Calculated properties

Task: estimate the PET-OMat-S (machine-learned potential) result for Ga₂CO (space group P3m1, #156) (-0.5% uniaxial strain along [11-20]).
Answer: average volume per atom 12.7 A^3/atom

Q: What does PET-OMat-S (machine-learned potential) give for RuCuNi (space group P3m1)?
A: The average volume per atom is 12.3 A^3/atom.

Q: What does PBEsol give for Tl2LiBiCl6 (space group P4/mmm)?
A: The formation enthalpy is -1.13 eV/atom.

Q: What does PBE+D3(BJ) give for Zn6O4SeS (space group P-3m1)?
A: The formation enthalpy is -0.91 eV/atom.

Task: estimate the PBE result for PbAl2HfO6 (space group P4/mmm) (at 6 GPa).
Answer: computed energy gap 2.22 eV

Task: estimate the r2SCAN+D3(BJ) result for MgSn5O6 (space group Cm).
Answer: electron effective mass 0.33 m_e

Task: estimate the LDA result for AgCuCl₂ (space group P3m1, #156) (on the lattice of AgCuBr2).
Answer: computed energy gap 0.42 eV

Experiment gives MgGeO3 (phase not stated) a formation enthalpy of -1208.3 kJ/mol (298 K).
Q: What does PBE give for clinoenstatite-type MgGeO₃?
A: The formation enthalpy is -2.11 eV/atom.

Q: What does LAK give for Pb2Sb2O5 (space group P-3m1) (remark: doubtful: the gap is so narrow that the bands may be inverted)?
A: The electron effective mass is 0.42 m_e.

Task: estimate the PBE result for Tl₂Pb₂CrO₆ (space group I4/mmm, #139).
Answer: computed energy gap 0.00 eV

Task: estimate the PBEsol result for Sn₃SiGe₅C₉ (space group P31m, #157) (+2% biaxial strain in the (0001) plane, other dimensions held).
Answer: directionally averaged hole effective mass (harmonic mean) 0.335 m_e and average in-plane stress (tensile positive) 7.682 GPa

Q: What does optB88-vdW give for 4H-ZnS (space group P6₃mc, #186) (started as P63mc (form 1))?
A: The energy relative to wurtzite is -2.31 meV atom⁻¹.

Q: What does PBEsol give for KCuVN₂ (space group P4̄m2, #115)?
A: The density of states N(E) averaged over approximately EF ± 0.2 eV is 0.396 states/eV per atom, the near-EF spin polarization is 37.68 % and the maximum local spin moment is 0.654 Bohr magnetons.

Q: What does PBEsol give for Cs2InPBr6 (space group P4/mmm)?
A: The formation enthalpy is -1.13 eV/atom.

Q: What does r2SCAN+rVV10 give for Ge₅As₃ (space group Pm3̄m, #221)?
A: The density of states N(E) averaged over approximately EF ± 0.2 eV is 0.517 states/eV per atom.

Task: estimate the PBE result for ordered AlAs₀.₅Sb₀.₅ (space group P4̄m2, #115).
Answer: compression modulus 57 GPa

Task: estimate the rSCAN result for Sr₂HfTiO₆ (space group Pmm2, #25) (remark: doubtful: it includes the strain energy of another functional's geometry).
Answer: formation enthalpy -3.60 eV/atom

Task: estimate the r2SCAN result for ordered Sc₀.₅In₀.₅N (space group R3̄m, #166) (+1% biaxial strain in the (0001) plane).
Answer: computed lowest direct band-gap energy E_dir 1.796 eV

Q: What does PBEsol give for MgCdSSe (space group P3m1, #156) (+3.6% uniaxial strain along [11-20], other dimensions held)?
A: The static dielectric constant is 8.8.

Task: estimate the rSCAN result for Ti₂N (space group R3̄m, #166).
Answer: density of states N(E) averaged over approximately EF ± 0.2 eV 0.809 states/eV per atom and Fermi-surface average of vF 3.027 10⁵ m/s

Q: What does LDA give for MgGeN₂ (space group P3m1, #156)?
A: The electron effective mass is 0.15 m_e.

In experiments on BN (P-6m2), the optical gap is 6.04 eV (deep-UV cryogenic micro-photoluminescence of the exciton).
Q: What does HSE06 give for BN (space group P-6m2)?
A: The computed energy gap is 5.69 eV.

Q: What does EAM (force field) give for Fe₆CoPd (space group Amm2, #38) (+1.5% shear strain between [100] and [010])?
A: The total energy per atom referenced to zero strain is 0.976 meV atom⁻¹ and the shearing stress is 1.748 GPa.

Q: What does PET-OMat-S+D3(BJ) (machine-learned potential) give for Zr3Ge3N8 (space group R3)?
A: The compression modulus is 58 GPa.

Q: What does PBEsol give for WVO₄ (space group I4̄m2, #119) (at 5 GPa)?
A: The average volume per atom is 10.0 A^3/atom.

Task: estimate the optB88-vdW result for ordered CoGe₀.₂₅Si₀.₇₅ (space group R3, #146) (-2% uniaxial strain along [1-100]).
Answer: computed energy gap 0.00 eV

Task: estimate the PBEsol result for TiSiC2 (space group R3m) (remark: without LO-TO splitting).
Answer: ω_max(Γ) 753 cm⁻¹

Experiment gives ZrP2 (Pnma) a volume of 16.69 Å³/atom (diffraction).
Task: estimate the PBE result for ZrP₂ (space group Pnma, #62).
Answer: average volume per atom 16.8 A^3/atom

In the lab, unstrained RbMnF3 (cubic perovskite, Pm-3m) shows a density of 4.317 g/cm³ (300 K, X-ray density).
Q: What does PBEsol give for cubic perovskite RbMnF₃ (-1% biaxial strain in the (001) plane)?
A: The calculated density is 4.458 g/cm3, the average nearest-neighbor distance is 2.262 Å, the shortest bond length from Rb to its first coordination sphere is 2.944 Å, the longest center-to-vertex distance in the Rb coordination polyhedron is 2.972 Å and the perpendicular strain ε⊥ along the (001) normal is 0.841 %.

Task: estimate the rev-vdW-DF2 result for SnMoS₂Se₂ (space group P6̄m2, #187) (+3% biaxial strain in the (0001) plane).
Answer: lowest optical-branch frequency at the BZ center (negative for an imaginary mode) -66.52 cm⁻¹

Q: What does r2SCAN give for ordered Ta₀.₂Nb₀.₈N (space group P6̄m2, #187) (+2% uniaxial strain along [11-20])?
A: The average volume per atom is 11.0 A^3/atom.

In experiments on unstrained HfS2 (CdI2 type, P-3m1), a = 3.635 Å. In experiments on unstrained HfS2 (hexagonal, P-3m1), the density is 6 g/cm³.
Task: estimate the PBE+D3(BJ) result for 1T-HfS2 (space group P-3m1) (-3% biaxial strain in the (0001) plane).
Answer: a 3.490 Å, lattice parameter c 5.814 Å, calculated density 6.568 g/cm3, average nearest-neighbor distance 2.513 Å, shortest bond length from S to its first coordination sphere 2.513 Å and longest center-to-vertex distance in the S coordination polyhedron 2.513 Å